{"compound": "Al1 Fe2 Ga1 Rh2 Ti2", "space_group": "P-4m2, No. 115", "system": "+6.75% shear strain between [100] and [001]", "method": "r²SCAN+rVV10", "energy relative to the unstrained cell [meV/atom]": 24.89, "shear stress [GPa]": 9.112}
{"compound": "Co1 Cu2 Pt2", "space_group": "P-3m1, No. 164", "system": "-2.4% uniaxial strain along [0001]", "method": "DFT-PBEsol", "mean transverse strain [%]": 0.654}
{"compound": "rocksaline MgMoN2", "system": "+0.5% uniaxial strain along [11-20]", "method": "hybrid DFT (HSE06)", "calculated band gap [eV]": 1.20}
{"compound": "alpha-carbon monoxide", "system": "-3.6% uniaxial strain along [001]", "method": "HSE06+D3", "onset of strong absorption (10 per μm) [eV]": 7.995, "reflectance at 589 nm [%]": 2.139, "refractive index at 589 nm": 1.343, "extinction coefficient at 589 nm": 0.000, "refractive index at 193 nm": 1.458, "extinction coefficient at 193 nm": 0.000, "expt.": "CO (P213): refractive index = 1.3 (film, at 632.8 nm, 20 K, laser interferometry)"}
{"compound": "CeZnGe", "space_group": "P63/mmc", "method": "PBEsol+SOC", "density of states within about 0.2 eV of the Fermi level [states/eV per atom]": 2.881, "largest spin moment on one atom [μB]": 0.474, "largest orbital moment on one atom, in size [μB]": 0.458}
{"compound": "Cu7 Pd3", "space_group": "C2/m, No. 12", "method": "DFT-PBEsol", "formation energy [eV per atom]": -0.10}
{"compound": "KMnCl3 (potassium manganese trichloride)", "space_group": "Pm-3m, No. 221", "method": "HSE06+BSE", "binding energy of the lowest direct exciton [eV]": 1.190, "energy of the lowest bright exciton [eV]": 4.357, "refractive index at 589 nm with excitons": 1.805}
{"compound": "Ti2Co3Si", "space_group": "P63/mmc", "method": "hybrid DFT (HSE06)", "calculated band gap [eV]": 0.00}
{"compound": "gamma-ZrH", "space_group": "P42/mmc", "system": "+1.6% biaxial strain in the (001) plane", "method": "DFT-PBEsol", "lowest optical phonon at the zone centre (negative if imaginary) [cm⁻¹]": 145.0}
{"compound": "Fe1 Nb1 O6 Pb2", "space_group": "Fm-3m, No. 225", "method": "hybrid DFT (HSE06)", "remark": "not the ground state", "formation energy [eV per atom]": -1.86}
{"compound": "Ga1 Mn2 Mo1", "space_group": "Fm-3m, No. 225", "method": "hybrid DFT (HSE06)", "remark": "doubtful: it includes the strain energy of another functional's geometry", "formation energy [eV per atom]": 0.04}
{"compound": "Cs2SnF2I4", "space_group": "I4/mmm", "method": "BEEF-vdW", "remark": "doubtful", "hole mass (harmonic mean over directions) [m_e]": 0.966}
{"compound": "C4N5S3", "space_group": "P-1", "system": "at 4.5 GPa", "method": "DFT (LDA)", "density of states within about 0.4 eV of the Fermi level [states/eV per atom]": 0.147}
{"compound": "BaPb5O6", "space_group": "C2/m", "method": "DFT (r2SCAN)", "formation energy [eV per atom]": -1.39}
{"compound": "Co1 Ni1 O4 Zn1", "space_group": "Imma, No. 74", "system": "at 5 GPa", "method": "DFT-PBEsol", "lattice constant a [Å]": 5.620, "lattice constant b [Å]": 5.650, "lattice constant c [Å]": 8.197, "density [g/cm³]": 6.304, "mean distance to the nearest neighbour [Å]": 1.887, "shortest distance from Ni to its first shell of neighbours [Å]": 1.903}
{"compound": "TiTaO4", "space_group": "P2/c", "method": "AM05", "magnetic moment [μB per atom]": 0.17}
{"compound": "RuW3Ni2Cu2Al8", "space_group": "Fmmm", "method": "DFT (r2SCAN)", "lattice constant a [Å]": 6.443, "lattice constant b [Å]": 11.48, "lattice constant c [Å]": 11.78, "density [g/cm³]": 8.482, "mean distance to the nearest neighbour [Å]": 2.518}
{"compound": "RbNiO6I", "space_group": "P312", "system": "at 1.5 GPa", "method": "DFT (r2SCAN)", "onset of strong absorption (10 per μm) [eV]": 1.973, "reflectance at 589 nm [%]": 29.20, "refractive index at 589 nm": 3.093, "extinction coefficient at 589 nm": 0.850, "refractive index at 193 nm": 1.264, "extinction coefficient at 193 nm": 0.609}
{"compound": "scheelite-type zirconium(IV) silicate", "system": "at 8 GPa", "method": "hybrid DFT (HSE06)", "calculated smallest direct gap [eV]": 6.264, "median energy of the optical transitions [eV]": 11.97}
{"compound": "Hf2ZrNiSi4", "space_group": "Pmm2", "method": "DFT-PBEsol", "density of states within about 0.2 eV of the Fermi level [states/eV per atom]": 0.373}
{"compound": "As1 Au2 Cs4 P1", "space_group": "Amm2, No. 38", "system": "-2.4% uniaxial strain along [100], other dimensions held", "method": "TASK", "electron effective mass [electron masses]": 0.41}
{"compound": "IrRh2Fe3Co2", "space_group": "Fmmm", "method": "MACE-MPA-0 (machine-learned potential)", "formation energy [eV per atom]": 0.01}
{"compound": "Pb4 S6 Se1 Sn3", "space_group": "Cm, No. 8", "method": "hybrid DFT (HSE06)", "remark": "doubtful: the cell may not be fully relaxed", "lattice constant a [Å]": 14.07, "lattice constant c [Å]": 12.63, "shortest distance from Pb to its first shell of neighbours [Å]": 2.806, "longest distance from Pb to its first shell of neighbours [Å]": 3.219}
{"compound": "Fe2 Mn1 Ni5", "space_group": "Pmmm, No. 47", "method": "DFT-PBEsol", "density [g/cm³]": 8.814, "mean distance to the nearest neighbour [Å]": 2.463, "lattice constant a [Å]": 3.493, "lattice constant b [Å]": 3.500, "lattice constant c [Å]": 7.091, "mean distance from the Mn site to its 12 nearest neighbours [Å]": 2.502}
{"compound": "Cs1 O3 Rb1 Sn2", "space_group": "R-3m, No. 166", "system": "+2.4% shear strain between [1-100] and [0001]", "method": "r²SCAN-L", "hole mass (harmonic mean over directions) [m_e]": 0.279, "energy relative to the unstrained cell [meV/atom]": 0.813, "shear stress [GPa]": 0.367}
{"compound": "Ga4 Sc1 V2", "space_group": "I4/mmm, No. 139", "method": "MACE-MPA-0 (machine-learned potential)", "shear modulus (Hill average) [GPa]": 64.54, "Young's modulus (Hill average) [GPa]": 164.3, "elastic constant C11 [GPa]": 200.3, "elastic constant C12 [GPa]": 120.3, "elastic constant C13 [GPa]": 64.27, "elastic constant C33 [GPa]": 194.7}
{"compound": "Al2 Au5 Bi2 Co1", "space_group": "P3m1, No. 156", "method": "MACE-MPA-0 (machine-learned potential)", "bulk modulus [GPa]": 67}
{"compound": "Ge2 Ir2 U1", "space_group": "I4/mmm, No. 139", "system": "+2% biaxial strain in the (001) plane", "method": "DFT (r2SCAN)", "remark": "not the ground state; doubtful; without LO-TO splitting", "highest zone-center phonon [cm⁻¹]": 214}
{"compound": "TiAl8", "space_group": "I4/mmm", "method": "optPBE-vdW", "calculated band gap [eV]": 0.00}
{"compound": "NbVB2", "space_group": "P-1", "method": "DFT (r2SCAN)", "density of states within about 0.4 eV of the Fermi level [states/eV per atom]": 0.287, "energy relative to the Amm2 order [meV/atom]": 18.00}
{"compound": "Cr2 U1", "space_group": "Imma, No. 74", "method": "SevenNet-0 (machine-learned potential)", "volume [Å³ per atom]": 15.1}
{"compound": "SOCl2 (sulfurous oxychloride)", "space_group": "P2_1/c, No. 14", "system": "at 1 GPa", "method": "DD-PBE0", "calculated smallest direct gap [eV]": 5.809}